Computed values

| compound | space group | functional | average volume per atom [A^3/atom] | lab value |
|---|---|---|---|---|
| monoclinic Y₈C₃As₂ | #12 | DFT-r2SCAN | 24.2 | - |
| orthorhombic La₃MgCu₃ | #63 | DFT-r2SCAN | 24.2 | - |
| tetragonal URu₂Si₂ | #139 | DFT-r2SCAN | 16.6 | volume = 17.16 Å³/atom (diffraction) |
| tetragonal VZn₂In | #123 | DFT-r2SCAN | 16.0 | - |
| orthorhombic Mg₄Rh | #55 | DFT-r2SCAN | 20.1 | - |
| tetragonal La₂Pt₄Ge₃As | #115 | DFT-r2SCAN | 19.6 | - |
| monoclinic Li₄CoPdO₆ | #5 | r²SCAN+U | 8.5 | - |
| cubic SrPb₃ | #221 | DFT-r2SCAN | 31.3 | SrPb3 (P4/mmm): volume = 30.84 Å³/atom (diffraction) |
| monoclinic K₂InPuBr₆ | #14 | r²SCAN+rVV10 | 35.2 | - |
| trigonal Rb₃U₂PuO₉ | #164 | DFT-r2SCAN | 16.3 | - |
| rhombohedral Ta₂V₃Ga | #166 | DFT-r2SCAN | 14.9 | - |
| tetragonal Mg₄Pd₁₅Te | #123 | DFT-r2SCAN | 15.5 | - |